First-principles data

Crystal, Symmetry, System, Functional, Remark, Volume [Å³ per atom], measured
barium chloride, P-62m, -, SevenNet-l3i5+D3(BJ) (machine-learned potential), -, 29.3, BaCl2 (Fm-3m): volume 32.95 Å³/atom (diffraction)
B5P3As2, Imm2, -, DFT (r2SCAN), -, 12.4, -
beta-sodium disulfide, -, biaxially strained by +3% in the (0001) plane, DFT (r2SCAN), -, 22.8, unstrained NaS (R-3m): volume 26.23 Å³/atom (diffraction)
ordered AlP0.75As0.25, Amm2, -, GFN1-xTB (tight binding), -, 21.4, -
Pb4SSe3, P4/mmm, -4.5% uniaxial strain along [001], DFT (r2SCAN), -, 27.7, -
ordered CdS0.5Se0.5, P3m1, -, DFT (PBE), -, 28.0, -
LiNbO3-type zinc metatitanate, -, uniaxial strain ∥ [1-100]: +1%, PET-OMAD-S (machine-learned potential), -, 10.2, -
Pd4ZnPb, P-6m2, -, PET-OMat-S (machine-learned potential), -, 16.8, -
MgCo6P4, P-6m2, uniaxial strain ∥ [0001]: +2%, LAK, -, 11.5, unstrained MgCo6P4 (P-6m2): volume 11.62 Å³/atom (diffraction)
AlBN2, P-6m2, -, PBEsol+D3(BJ), -, 11.7, -
Ti6CN5, P2/m, uniaxial strain ∥ [010]: -1.5%, MACE-MPA-0 (machine-learned potential), -, 9.5, -
ZrSiC2, P6_3mc, -, DFT (PBEsol), -, 13.1, -
AgInO3, R3m, -, DFT (PBEsol), -, 12.8, -
YSc2InN4, I4/mmm, -, DFT (r2SCAN), -, 12.7, -
Ba3Ru2FeO9, P63/mmc, -, PBE+U, -, 13.6, -
NiCuSe2S2, P2/m, uniaxial strain ∥ [001]: +1%, DFT (PBE), -, 17.8, -
PtNi2TeO6, R3, uniaxial strain ∥ [11-20]: -0.8%, DFT (PBE), -, 11.5, -
In3NPAs, Cm, uniaxial strain ∥ [001]: +1.6%, DFT (PBE), -, 23.5, -
TaWMo2P4, Cm, biaxially strained by -1% in the (100) plane, SevenNet-0 (machine-learned potential), -, 14.7, -
ordered Ta0.5Nb0.5, Cmmm, -, DFT (r2SCAN), -, 18.1, -
stannite-type Cu2ZnGeTe4, -, biaxially strained by +1% in the (100) plane, PET-OMat-S (machine-learned potential), -, 28.2, -
Al4P2AsSb, Pmm2, -, SevenNet-l3i5 (machine-learned potential), -, 23.6, -
PdCo, R-3m, biaxially strained by -2.25% in the (0001) plane, MEAM (force field), not the ground state, 12.8, -
HfTi2NbN4, P2/m, -, DFT (PBEsol), -, 10.1, -